Simulation summary

crystal & space group & case & theory & result & experiment \\
\hline
C$_{16}$H$_6$S$_6$ & #15 & under 2 GPa & r²SCAN+D3(BJ) & volume 11.3 Å³ per atom & C16H6S6 (C2/c) at ambient pressure: volume = 12.73 Å³/atom (160 K, diffraction) \\
Sc$_2$Zr$_3$Co$_2$ & #12 & under 4.5 GPa & PET-OMat-S (machine-learned potential) & volume 18.7 Å³ per atom & - \\
ScAgCr$_2$O$_8$ & #119 & - & HSE06 & volume 12.5 Å³ per atom & - \\
AlGaSnBi$_2$ & #119 & - & PET-OMat-S (machine-learned potential) & energy relative to the P4/nmm order -0.190 meV/atom & - \\